Computed values

r2SCAN run on HgCa2O2Cl2 (C2/m) finished: computed band gap = 3.87 eV
HSE06 run on CdAgY (C2/m) (remark: doubtful: it relaxed to a cell whose proportions differ from the given one's by over 8%) finished: computed band gap = 0.00 eV
LDA run on beta-PbO2 (P42/mnm), -0.5% biaxial strain in the (110) plane finished: computed band gap = 0.00 eV [observed: unstrained PbO2 (β, P42/mnm): optical gap 1.7 eV]
LDA run on C4H4N6O5 (P21/c) finished: computed band gap = 1.34 eV [observed: optical gap 2.45 eV (295 K, optical absorption edge)]
HSE06 run on OsNaCsO4 (I-4), [001] axis strained uniaxially by +2% finished: computed band gap = 2.39 eV
GW (G0W0 from HSE06) run on PtGe2O4 (P2_1/c) finished: computed band gap = 2.00 eV
PBEsol+SOC run on FeNiF6 (R-3) finished: computed band gap = 0.00 eV
optB86b-vdW run on ordered Mg2TeI1.5Br0.5 (Cm) finished: computed band gap = 1.53 eV
r2SCAN+SOC run on Zr2S (P6_3/mmc) finished: computed band gap = 0.00 eV
optB86b-vdW run on ZrMoSeTe3 (P3m1) finished: computed band gap = 0.00 eV
HSE06 run on PtNiPdSi2 (Pmc2_1), (100)-plane biaxial strain: -1.2% finished: computed band gap = 0.00 eV
optB86b-vdW run on PdCo6Rh (P-6m2) finished: computed band gap = 0.00 eV